Computed values

Compound, Space group, System, Functional, Remark, Volume per atom [Å3/atom], lab value
Cu₂HgSnTe₂.₅S₁.₅, "I-42m, No. 121", random solid solution, r²SCAN+rVV10, -, 26.2, -
2H-YCuO2, P63/mmc, -, r2SCAN, -, 15.3, -
low clinoenstatite MgSiO₃, -, -, r2SCAN, -, 10.4, volume 10.46 Å³/atom (diffraction)
Ga0.75Al1.25O3, R-3c, random alloy, r2SCAN, -, 8.9, -
Ba4Se3, R-3m, -, r²SCAN+rVV10, -, 41.3, -
YbTl, Pm-3m, -, r2SCAN, -, 27.4, volume 28.00 Å³/atom (diffraction)
Ge-fresnoite (Ba₂TiGe₂O₈), "P4bm, No. 100", -, r2SCAN, -, 15.8, Ba2TiGe2O8 (Cmm2): volume 15.61 Å³/atom (diffraction)
SrMg2N2, P-3m1, -, r2SCAN, -, 14.3, -
(Bi₀.₉₃₃₅Ga₀.₀₆₆₅)₂Te₃, "R-3m, No. 166", random solid solution, r²SCAN+rVV10, -, 34.8, -
NiMn₀.₅Cu₀.₅F₆, "R-3, No. 148", random solid solution, r²SCAN+U, -, 11.4, -
iron titanium oxide Fe₂TiO₅, "C2/c, No. 15", -, r²SCAN+U, -, 10.5, volume 10.43 Å³/atom (diffraction)
(Lu₀.₆₅Sc₀.₃₅)₂Si₂O₇, "C2/m, No. 12", random solid solution, r2SCAN, -, 12.2, -
Cu₂Cd₀.₀₈₃Mg₀.₉₁₇SiSe₄, "Pmn2₁, No. 31", random solid solution, r2SCAN, -, 22.0, -
Ca₀.₁₂₅La₀.₈₇₅VO₃, "Pnma, No. 62", random solid solution, r²SCAN+U, -, 12.0, -
copper ruthenium oxide CuRu₂O₆, "P4₂/mnm, No. 136", -, r2SCAN, -, 10.4, -
LuV₀.₇₅Cr₀.₂₅O₃, "Pnma, No. 62", random solid solution, r²SCAN+U, -, 10.9, -
beta-ZnMoO₄, -, -, r2SCAN, -, 10.9, ZnMoO4 (P-1): volume 14.27 Å³/atom (diffraction)
Sc₂Ge₀.₇Si₁.₃O₇, "C2/m, No. 12", random solid solution, r2SCAN, -, 11.8, -
delta-SrSiO₃, -, -, r2SCAN, -, 14.2, "SrSiO3 (C2/c): volume 14.87 Å³/atom (293 K, diffraction)"
Sc₀.₇₅In₀.₂₅NbO₄, "P2/c, No. 13", random solid solution, r2SCAN, -, 11.8, -
β-Ge₃N₄, -, -, r2SCAN, -, 12.3, -
MgCo6P4, P-6m2, -, r2SCAN, -, 11.2, volume 11.62 Å³/atom (diffraction)
Sn0.75Rh0.25S, Pnma, random alloy, r²SCAN+rVV10, "The cell didn't keep the structure that is given, since its atoms moved up to 2.5 Å from their sites, so its values are those of a distorted form", 21.9, -
YV₀.₃₇₅Al₀.₆₂₅O₃, "Pnma, No. 62", random solid solution, r²SCAN+U, -, 10.6, -
MnGeS₄, "C2/m, No. 12", -, r²SCAN+rVV10, -, 19.1, -
CaVAlO4, Pnma, random alloy, r²SCAN+U, -, 10.0, -
Zn₀.₆₂₅Mg₀.₃₇₅TiO₃, "R-3, No. 148", random solid solution, r2SCAN, -, 10.3, -
YBrF2, R-3m, -, r²SCAN+rVV10, -, 17.4, -
CdSn0.75Si0.25As2, I-42d, random alloy, r²SCAN+rVV10, -, 26.8, -
FeSi0.5Rh0.5, Pm-3m, random alloy, r2SCAN, "The cell didn't keep the structure that is given, since its atoms moved up to 1.6 Å from their sites and it was strained by 10%, so its values are those of a distorted form", 12.7, -
Sr₂Mo₀.₇₅Ru₀.₂₅O₄, "I4/mmm, No. 139", random solid solution, r²SCAN+U, "One of its two starts of the spins gave no result, and may have been far lower, so its energies are only upper limits", 14.2, -
Ti3C2N, Immm, -, r2SCAN, -, 9.9, -